DFT results

Compound, Symmetry, Case, experiment, Functional, Remark, Result
Ac3Mg3Ni2Zn, P-62m, "(21-30) surface, no spin", -, r2SCAN meta-GGA, -, γ_surf 0.85 J m⁻²
tetragonal BeAcSi, "I4_1md, tetragonal", -, -, DFT (PBEsol), -, calculated density 6.81 g cm⁻³; density of states at the Fermi energy 0.76 per eV per atom
orthorhombic SnHfO4, "Cmmm, orthorhombic", -, -, "r2SCAN+rVV10, averaged at 300 K", -, average hole effective mass 1.81 m0
rhombohedral GaBe4AsTe4, "R3m, rhombohedral", -, -, r2SCAN+rVV10, -, E_form -0.45 eV per atom
Pt3Au-covered Ru(0001) subjected to −1% strain at T = 200 °C, -, -, -, our DFT code (PBE), -, lowest second-layer exchange energy 0.89 eV; M–CO stretching frequency of atop CO 473 cm⁻¹; C–O stretching frequency of atop CO 2068 cm⁻¹; thermal desorption temperature 343 K; Θ_CO 0.23 ML
rhombohedral NiCaO3, "R-3, rhombohedral", -, -, r2SCAN+U, -, calculated density 4.36 g cm⁻³
Y2TeS2, Immm, -, -, r2SCAN meta-GGA, -, computed bandgap energy 2.23 eV
Rb2Zn3O4, C2/c, -, -, r2SCAN+rVV10, -, V/N 15.2 Å3/atom
SrPt2Ge2, I4/mmm, (100) surface, -, DFT (PBE), -, γ_surf 0.71 J m⁻²
Br|Ge4|Cl at −0.7% strain with 10×10¹² holes per cm², -, -, -, "Our DFT code (LDA, charged gate)", -, electric-field-induced change in Eg -22 meV; Vg -1.62 V
PdAu2TiO6, C2/m, (001) surface, -, "HSE06, with the vacuum from r2SCAN+rVV10", -, HSE06 ionization potential 7.73 eV; electron affinity χ calculated with HSE06 5.06 eV
monoclinic GaNi4Ge3, "P2_1/m, monoclinic", -, -, r2SCAN meta-GGA, -, E_form -0.28 eV per atom
BAs grown at 880 °C (anion share 1) with Be at a doping level of 10^19 cm⁻³, -, -, -, VASP (PBEsol with hybrid band edges), an upper limit, log10 of the compensating charge density in cm⁻³ 12
tetragonal USbAs, "P4/nmm, tetragonal", -, -, r2SCAN meta-GGA, -, maximum on-site magnetic moment 2.11 Bohr magnetons; magnetization 0.00 T; abs(P(EF)) 0.0 %; E(lowest non-FM order) − E(FM) -23 meV per magnetic atom
ilmenite BiNaO3, "R-3, rhombohedral", -, density 6.5 g/cm³ (given as relative density), r2SCAN meta-GGA, -, calculated density 6.49 g cm⁻³; energy relative to competing phases -20 meV atom⁻¹; cohesive energy per atom 3.65 eV per atom
"Si: the Si(001) surface with 1 Al and 2 O added, structure e0841a", -, -, -, our DFT code (PBEsol), -, energy relative to the starting structure -1.84 eV
orthorhombic Zn2GeO4, "Imma, orthorhombic", -, Zn2GeO4 (R-3): volume 13.41 Å³/atom (diffraction), r2SCAN meta-GGA, -, V/N 10.4 Å3/atom
cubic Hg, "Fm-3m, cubic", (111) face, "Hg (solid): work function 4.49 eV (bulk, stated for liquid or solid)", r2SCAN+rVV10, -, vacuum work function 4.62 eV
HgIn2S4, Pmm2, -, -, r2SCAN meta-GGA, -, net magnetization 0.00 μB/atom
trigonal Mg2PbI6, "P-3m1, trigonal", (01-13) face, -, r2SCAN+rVV10, -, γ_surf 0.21 J m⁻²
ReO3-type UO3, -, -, UO3 (P21): band gap 2.17 eV (experimental value quoted from Idriss), HSE06 hybrid DFT, -, computed smallest direct gap 3.63 eV
tetragonal MgNaSb, "P4/nmm, tetragonal", H_i center, -, "r2SCAN+rVV10, against HSE06's band edges", -, EC − ED 0.94 eV; interstitial hydrogen acceptor energy EA − EV 0.65 eV; deepest defect level measured from the nearest band edge 0.65 eV
tetragonal Ti2NdCsO6, "P4/mmm, tetragonal", -, -, r2SCAN meta-GGA, -, E_form -3.26 eV per atom
orthorhombic NbPS, "Immm, orthorhombic", -, -, r2SCAN meta-GGA, -, E_form -0.96 eV per atom
tetragonal ScBaGe, "P4/nmm, tetragonal", (001) face, -, DFT (PBE), -, γ_surf 0.26 J m⁻²
tetragonal In2HgSe4, "I-4, tetragonal", -, density 6.3 g/cm³ (defect chalcopyrite), r2SCAN meta-GGA, -, calculated density 6.01 g cm⁻³; energy relative to competing phases -28 meV atom⁻¹; cohesive energy per atom 2.79 eV per atom
cubic OsSr2H6, "Fm-3m, cubic", -, -, r2SCAN meta-GGA, -, calculated density 5.58 g cm⁻³; energy relative to competing phases -191 meV atom⁻¹; cohesive energy per atom 3.55 eV per atom
CHA-type SiO2 with 8 CF2 bridges, -, -, -, "PBE perturbation theory for the electronic part and Born charges, with r2SCAN-D4 force constants", -, εs 3.25
SnSe grown at 520 °C (anion share 1) with Na at a doping level of 10^17.5 cm⁻³, -, -, -, HSE (33% exact exchange) defect energies in mass action, -, log10 of the hole concentration in cm⁻³ 19.13; log10 of the compensating charge density in cm⁻³ 14.37; supersaturation in energy terms -0.419 eV
"MgO: MgO with 1 C, 2 O, 1 Ti and 1 H added, and 1 Mg removed, in charge state +1, structure 42e4b4", -, -, -, our DFT code (PBEsol), -, energy relative to the starting structure 0.30 eV
H|Si2|Cl at +0.5% strain with 17×10¹² holes per cm², -, -, -, r2SCAN meta-GGA, -, electric-field-induced change in Eg -31 meV; Vg -1.68 V; capacitive equivalent thickness 1.73 nm
"GaAs, doped with 10^16.4 cm⁻³ Be, grown at 500 °C with anion share 0.5 and 10^−1 bar of hydrogen, annealed at 400 °C", -, -, -, our DFT code (r2SCAN), an upper limit, log10 of the compensating charge density in cm⁻³ 12